Computed values

formula	space group	case	theory	remark	result	observed
CdO10Ti4Zn	Amm2	-	SevenNet-0 (machine-learned potential)	-	enthalpy of formation -2.58 eV/atom	-
MgBi4O8	P-1	+1% biaxial strain in the (001) plane	HSE	without LO-TO splitting	maximum zone-center phonon frequency (no LO-TO splitting) 584 cm^-1	-
VF2Cl2	P2/c	at 3 GPa	rVV10	-	net magnetic moment μ 0.20 μB/atom	-
Cd3Mg2Se3Te3Zn	Cm	-	WC	doubtful: it includes the strain energy of another functional's geometry	enthalpy of formation -0.64 eV/atom	-
MgTiIrZn	F-43m	-	GGA-PBEsol	-	elastic stiffness coefficient c44 81.96 GPa; ħω_p (directional average) 3.920 eV; direction-averaged resistivity scaling figure of merit (ρ0λ) 10.99 10⁻¹⁶ Ω m²; ν (Hill average) 0.346; longitudinal wave speed cL in a polycrystal 4.832 km/s; polycrystalline transverse sound velocity 2.347 km/s	-
GeO4Ti	I-4m2	-	mBEEF	-	average volume per atom 11.0 A^3/atom	-
La2MgNTl	P4/mmm	-	PET-OMat-S (machine-learned potential)	-	average volume per atom 24.2 A^3/atom	-
AsBi2Ca4Mg2Sb	Cm	-	r²SCAN	without LO-TO splitting	maximum zone-center phonon frequency (no LO-TO splitting) 272 cm^-1	-
discandium carbide	P6_3mc	-	r²SCAN	-	near-Fermi-level density of states (DOS, window half-width ≈ 0.2 eV) 0.691 states/eV per atom; ħω_p (directional average) 2.075 eV; in-plane Drude plasma frequency 2.416 eV; Drude plasma energy ħω_p along the c axis 1.116 eV; direction-averaged resistivity scaling figure of merit (ρ0λ) 22.99 10⁻¹⁶ Ω m²; basal-plane ρλ 16.95 10⁻¹⁶ Ω m²	-
Ca2Co3La4Ni	Cm	-	MACE-MPA-0 (machine-learned potential)	doubtful: it relaxed to a cell whose proportions differ from the given one's by over 8%	polycrystalline transverse sound velocity 1.553 km/s; θD^el 173.3 K	-
wurtzite CdTe	P63mc	+3% biaxial strain in the (11-20) plane	HSE	-	average volume per atom 36.6 A^3/atom	unstrained CdTe (F-43m): volume 34.01 Å³/atom (diffraction)
RuO2	P42/mnm	+3% biaxial strain in the (110) plane	GFN1-xTB (tight binding)	-	average volume per atom 11.0 A^3/atom	unstrained RuO2 (P42/mnm): volume 10.45 Å³/atom (diffraction)